Computed values

rigid-ion Morse (force field) run on SnGeSi4O12 (C2) finished: mean atomic volume = 14 Å^3/atom
DFT (PBEsol) run on Mg4HgSSe4 (Cm) finished: mean atomic volume = 26 Å^3/atom
MACE-MPA-0 (machine-learned potential) run on SnSi3 (P3) finished: mean atomic volume = 24 Å^3/atom
PET-OMAD-S (machine-learned potential) run on Ca2Cl3Br (P-6m2) finished: mean atomic volume = 34 Å^3/atom
PET-MAD-S 1.6+D3(BJ) (machine-learned potential) run on rhombohedral BiI3 (R-3) finished: mean atomic volume = 42 Å^3/atom [experiment: volume 42.23 Å³/atom (diffraction)]
DFT (PBE) run on TaTi2C3 (Immm) finished: mean atomic volume = 11 Å^3/atom
DFT (r2SCAN) run on CsRbSnCl6 (F-43m) finished: mean atomic volume = 31 Å^3/atom
MACE-MPA-0 (machine-learned potential) run on Si5Ge3 (P-43m) finished: mean atomic volume = 21 Å^3/atom
SevenNet-0 (machine-learned potential) run on WCrSi4 (Cmmm) finished: mean atomic volume = 13 Å^3/atom
DFT (PBEsol) run on ScInN2 (R-3m) finished: mean atomic volume = 12 Å^3/atom
DFT (PBEsol) run on In2TeS (Pmn21) finished: mean atomic volume = 27 Å^3/atom
DFT (PBEsol) run on Sn8Ge4PbSi3 (P3m1) finished: mean atomic volume = 29 Å^3/atom
DFT (r2SCAN) run on CSn7 (P-43m) finished: mean atomic volume = 30 Å^3/atom
DFT (PBEsol) run on Li3Ga2AlSO5 (P1) finished: mean atomic volume = 10 Å^3/atom
MACE-MPA-0 (machine-learned potential) run on YIn3O6 (Pc) finished: mean atomic volume = 13 Å^3/atom
MACE-MPA-0 (machine-learned potential) run on PbBiFeZrO6 (Imm2) finished: mean atomic volume = 15 Å^3/atom
PBE+D3(BJ) run on TiSn2Se6 (C2/m) finished: mean atomic volume = 24 Å^3/atom
DFT (LDA) run on InAl3O6 (R3) finished: mean atomic volume = 9 Å^3/atom
DFT (PBEsol) run on InAuNiSn (P3m1) finished: mean atomic volume = 19 Å^3/atom
PET-OMAD-S (machine-learned potential) run on WC (tungsten carbide) (Cmcm) finished: mean atomic volume = 11 Å^3/atom [experiment: WC (P-6m2): volume 10.32 Å³/atom (diffraction)]
DFT (PBE) run on Mg6As2BiSb (Fmm2) finished: mean atomic volume = 27 Å^3/atom
DFT (PBE) run on Al5P3Sb2 (R3m) finished: mean atomic volume = 24 Å^3/atom
PET-OMAD-S (machine-learned potential) run on IrMoO5 (Amm2) finished: mean atomic volume = 13 Å^3/atom
PBEsol+D3(BJ) run on InGaN2 (P-4m2) finished: mean atomic volume = 13 Å^3/atom
DFT (LDA) run on ReO3 (rhenium trioxide) (R-3m) (remark: doubtful) finished: mean atomic volume = 13 Å^3/atom [experiment: ReO3 (Pm-3m): volume 13.02 Å³/atom (diffraction)]
DFT (PBEsol) run on Sr2HfTiO6 (P4/mbm) finished: mean atomic volume = 13 Å^3/atom
DFT (r2SCAN) run on In2Ga4As5P (Cm) finished: mean atomic volume = 24 Å^3/atom
PBE+D3(BJ) run on ScSb3SeTe5 (Cm) finished: mean atomic volume = 29 Å^3/atom
DFT (PBEsol) run on MnFeAl2 (P4/mmm) finished: mean atomic volume = 12 Å^3/atom
DFT (PBEsol) run on PdTe2 (palladium ditelluride) (Pa-3) finished: mean atomic volume = 24 Å^3/atom [experiment: PdTe2 (P-3m1): volume 23.90 Å³/atom (113 K, diffraction)]
PET-MAD-S 1.6 (machine-learned potential) run on epsilon-tantalum nitride (P-62m) finished: mean atomic volume = 11 Å^3/atom [experiment: volume 11.34 Å³/atom (diffraction)]
DFT (PBE) run on W2GeSi3 (Amm2) finished: mean atomic volume = 14 Å^3/atom